[mBJ] Fe1 O6 Pb2 Ta1 in C2/m: directionally averaged hole effective mass (harmonic mean) = 0.584 m_e, largest local magnetic moment (spin contribution) = 4.165 μ_B; vs measured: Fe1 O6 Pb2 Ta1 (alloy, R3m): ordered moment 3.08 μB (for Fe, 10 K, neutron powder diffraction)
[DFT (PBE)] ScGa2AlN4 in P-42m: directionally averaged hole effective mass (harmonic mean) = 1.681 m_e, modulus of rigidity (Hill average) = 74.70 GPa, modulus of elasticity (Hill average) = 194.6 GPa, second-order elastic constant C11 = 227.4 GPa, second-order elastic constant C12 = 136.4 GPa